DFT results

formula	symmetry	case	measured	functional	remark	result
1T-HfSe2	P-3m1	-	band gap 1.13 eV (1T octahedral layered)	LDA	-	calculated energy gap 0.27 eV
tetragonal Hf2GeO6	I4/mmm, tetragonal	-	-	PBEsol	-	calculated energy gap 0.00 eV
Ba2HfZrO6	P4/mmm	-2.4% biaxial strain in the (110) plane, other dimensions held	-	PBEsol	-	calculated energy gap 3.29 eV
tetragonal HgZn2Sn3P6	P-4m2, tetragonal	+2% isotropic strain within the (110) plane	-	PBE	-	strain along the (110) plane normal -2.052 %
rhombohedral HgZnSTe	R3m, rhombohedral	-	-	PET-OMat-S (machine-learned potential)	-	formation energy from the elements -0.31 eV/atom
bcc iron	Im-3m, cubic	-	volume 11.70 Å³/atom (8 K, diffraction)	PBE	-	atomic volume 11.5 Å^3/atom
hexagonal indium monosulfide	P63/mmc, hexagonal	initial structure: wurtzite	-	PBE+D3(BJ)	-	density of states at the Fermi level 0.548 states/eV per atom; mean magnitude of the group velocity on the Fermi surface 5.395 10⁵ m/s; energy relative to the P63/mmc phase 196.4 meV atom⁻¹
trigonal CdHgSeTe	P3m1, trigonal	-1% isotropic strain within the (0001) plane	-	TPSS	-	energy relative to the unstrained structure 1.439 meV atom⁻¹; avg. in-plane stress (+ = tension) -0.683 GPa
trigonal CdGe2Br6	P-3m1, trigonal	-	-	GLLB-SC	doubtful	hole eff. mass (directional harmonic avg.) 2.049 mₑ
tetragonal LaMnGa2	P4/mmm, tetragonal	+2.4% isotropic strain within the (001) plane	-	LDA	-	magnetic moment 0.74 Bohr magnetons per atom
tetragonal Al6P5As	P-4m2, tetragonal	at 2 GPa	-	PBEsol	-	volumetric change -2.236 %
Bi2Mn2O3Se2	I4/mmm	+3% uniaxial strain along [100], other dimensions held	-	LDA	not the ground state	magnetic moment 0.97 Bohr magnetons per atom
cubic magnesium telluride	Fm-3m, cubic	+1.5% isotropic strain within the (001) plane	-	PBEsol	-	energy relative to the unstrained structure 3.766 meV atom⁻¹; avg. in-plane stress (+ = tension) 1.526 GPa
antiperovskite Sc3InB	-	-	volume 18.96 Å³/atom (diffraction)	PBEsol	-	atomic volume 20.0 Å^3/atom
orthorhombic AuBi2Sb2	Aea2, orthorhombic	in the AuSn2Sb2 lattice	-	RPBE	doubtful	mean density of states in a window of roughly ±0.2 eV centred on EF 0.480 states/eV per atom
orthorhombic iron tetraboride	-	-	volume 7.28 Å³/atom (diffraction)	PBE	-	atomic volume 7.2 Å^3/atom
rutile SnO2	P42/mnm	+1.2% shear strain between [100] and [001]	unstrained SnO2 (rutile, P42/mnm): highest zone-centre phonon 779.5 cm⁻¹ (powder, 80 K, Raman spectroscopy)	PBEsol	without LO-TO splitting	ω_max(Γ) 733 cm⁻¹
trigonal ZrTaSe4	P-3m1, trigonal	-	-	optB88-vdW	-	atomic volume 24.3 Å^3/atom
InAl2N2As	Imm2	-	-	PET-OMAD-S (machine-learned potential)	-	Hill shear modulus 42.59 GPa; E_Hill 114.3 GPa
Ni3GeO5	P4/nmm	-	-	PBE+U	-	formation energy from the elements -1.46 eV/atom
rhombohedral GeSi2N4	R3m, rhombohedral	at 4 GPa	-	r2SCAN	-	a-axis length 5.549 Å; unit cell dimension c 13.66 Å; density ρ 5.054 g cm⁻³; ⟨dNN⟩ 1.835 Å; shortest N–X distance (X in the first shell) 1.782 Å; maximum first-shell bond length around nitrogen 1.959 Å
TaNbC2	P-6	-2.4% biaxial strain in the (0001) plane	-	PBEsol	doubtful: the cell may not be fully relaxed	mean density of states in a window of roughly ±0.4 eV centred on EF 0.485 states/eV per atom; energy relative to the unstrained structure 17.81 meV atom⁻¹; avg. in-plane stress (+ = tension) -9.900 GPa
monoclinic IrAl3	C2/m, monoclinic	-	-	PBE	-	⟨d⟩ from the Ir site to its 12 NNs 2.746 Å
TiNb7N8	Cmmm	-	-	PBEsol	-	atomic volume 10.4 Å^3/atom
orthorhombic W2Ag	Cmmm, orthorhombic	-	-	PET-MAD-S 1.6 (machine-learned potential)	doubtful: it relaxed to a cell whose proportions differ from the given one's by over 8%	atomic volume 16.3 Å^3/atom
B1 indium phosphide	-	-	InP (zincblende, F-43m): highest zone-centre phonon 308.2 cm⁻¹ (4.2 K, quoted from earlier work)	GFN1-xTB (tight binding)	without LO-TO splitting	ω_max(Γ) 236 cm⁻¹
rhombohedral BiSbSeTe2	R3m, rhombohedral	-1.2% uniaxial deformation along [0001]	-	PET-MAD-S 1.6+D3(BJ) (machine-learned potential)	-	energy relative to the unstrained structure 0.571 meV atom⁻¹; applied uniaxial stress (σ > 0 for tension) -0.466 GPa
rhombohedral NaNbN2	R-3m, rhombohedral	+3% isotropic strain within the (0001) plane	-	PBEsol	-	electron effective mass 0.72 mₑ
Ba2ScTaO6	Pmm2	+3% uniaxial strain along [100], other dimensions held	-	PBEsol	doubtful	hole eff. mass (directional harmonic avg.) 1.657 mₑ
magnesium oxide	-	-1.5% isotropic strain within the (111) plane	unstrained MgO (rock-salt, Fm-3m): band gap 8.0 eV (approximate value)	GW (G0W0 from PBE)	-	calculated lowest direct bandgap 7.458 eV
InGa2AlAs4	Pm	+2.4% uniaxial strain along [010]	-	PET-MAD-S 1.6 (machine-learned potential)	-	energy relative to the unstrained structure 4.074 meV atom⁻¹; applied uniaxial stress (σ > 0 for tension) 2.221 GPa
trigonal Sn2SbAuS5	P3m1, trigonal	-	-	r2SCAN	-	mean density of states in a window of roughly ±0.2 eV centred on EF 0.479 states/eV per atom